DFT results

According to DFT-HSE06, MnCo$_{2}$Ge in Fm$\bar{3}$m, no. 225 (pressure: 5 GPa) has a calculated band gap of 0.00 eV. Experiment gives MnCo2Ge (L21 Heusler, Fm-3m) at ambient pressure a band gap of 0 eV (metallic, no gap). According to DFT-r2SCAN, Hf$_{2}$V$_{3}$Pt in R$\bar{3}$m, no. 166 (uniaxial [0001] strain of -0.75%) has a lowest optical phonon at the zone centre (negative if imaginary) of 116.1 cm⁻¹. According to DFT-r2SCAN, Zr$_{2}$NbMoN$_{4}$ in Pmm2, no. 25 has an electron-phonon coupling constant λ of 0.669 and an electrons' mean free path at 300 K of 2.894 nm. At the DFT-r2SCAN level, Li$_{2}$BaSnO$_{4}$ in I$\bar{4}$2m, no. 121 shows an electron effective mass of 0.47 m_e. At the DFT-HSE06 level, V$_{2}$CrFe in Fm$\bar{3}$m, no. 225 shows a volume of 11.6 Å³/atom. According to DFT-PBEsol, SrMgSn3 in I-4m2 has a volume of 28.9 Å³/atom. According to DFT-HSE06, K$_{2}$Au$_{2}$ICl$_{3}$ in Cm, no. 8 has an electron effective mass of 0.48 m_e. According to r2SCAN+SOC, Zn3PtSn8 in Pm-3m has a formation energy of 0.04 eV/atom. At the DFT-PBEsol level, K$_{2}$Cd$_{2}$OSe$_{2}$ in C2/m, no. 12 ((010)-plane biaxial strain: +3%) shows a lowest optical phonon at the zone centre (negative if imaginary) of 57.84 cm⁻¹. At the DFT-HSE06 level, SrBiAsO$_{6}$ in P312, no. 149 ((0001)-plane biaxial strain: +2.4%) shows a volume of 14.5 Å³/atom. According to DFT (LDA), Ca$_{6}$Ni$_{2}$PdIn$_{3}$ in Cmmm, no. 65 (remark: doubtful: it includes the strain energy of another functional's geometry) has a formation energy of -0.34 eV/atom. According to DFT (LDA), Zn$_{2}$GaAl$_{2}$ in P$\bar{3}$m1, no. 164 has a volume of 16.8 Å³/atom.